MnFe2Ni9 (space group P-3m1)
functional: SevenNet-l3i5 (machine-learned potential)
average volume per atom: 11.1 A^3/atom

NaBO2 (sodium metaborate) (space group Amm2, orthorhombic)
functional: PBE
maximum zone-centre phonon frequency ω_max of the modelled cell: 1563 cm⁻¹

Hf2Ti5IrSi8 (space group Pm), +1.2% biaxial strain in the (010) plane
functional: r2SCAN
lattice parameter a: 6.538 Å
lattice constant b: 3.694 Å
c-axis length: 10.16 Å
crystal density: 6.861 g cm⁻³
average distance from each atom to its closest neighbor: 2.504 Å
shortest center-to-vertex distance in the Si coordination polyhedron: 2.381 Å

Cu-Ag-In compound Cu2Ag5In3 (space group Pm, monoclinic)
functional: PBE
average volume per atom: 19.2 A^3/atom

α-trisilicon tetranitride, +1% (0001) biaxial strain
functional: PBEsol
average volume per atom: 10.7 A^3/atom
experimental value: unstrained Si3N4 (P31c): volume = 10.49 Å³/atom (diffraction)

Pb2Sn2I7Br, ultrathin sheet, in-plane strain: +2%, biaxial
functional: r2SCAN
remark: doubtful
CBM depth below vacuum: 4.04 eV

WS2, sheet, +6% uniaxial strain along a shortest lattice vector, other dimensions held
functional: rSCAN
average DOS within approximately ±0.2 eV of the Fermi level: 0.334 states/eV per atom

K6MnCl8 (space group Fm-3m)
functional: PET-OMat-S (machine-learned potential)
average volume per atom: 32.9 A^3/atom

HfTiC2 (space group Pmmn)
functional: PET-OMAD-S (machine-learned potential)
remark: without LO-TO splitting
highest phonon wavenumber at q = 0 (without LO–TO splitting): 684 cm⁻¹

ordered FeGe0.5Si0.5 (space group P-6m2, hexagonal), +3% (0001) biaxial strain
functional: PBEsol
average DOS within approximately ±0.4 eV of the Fermi level: 0.880 states/eV per atom
spin polarization around the Fermi energy: -57.28 %
largest local magnetic moment (spin contribution): 1.115 μB
strain energy E_s: 28.76 meV atom⁻¹
mean in-plane normal stress in the tension-positive convention: 10.76 GPa

BiFeO3 (bismuth iron oxide) (space group R3c, rhombohedral), moments aligned ferromagnetically
functional: HSE06
largest local magnetic moment (spin contribution): 4.010 μB
experimental value: BiFeO3 (R3c): ordered moment = 3.8 μB (for Fe, approximate)

PbSrTi2O6 (lead strontium titanium oxide) (space group P4/mmm, tetragonal)
functional: WC
remark: doubtful
m_e*: 0.61 m0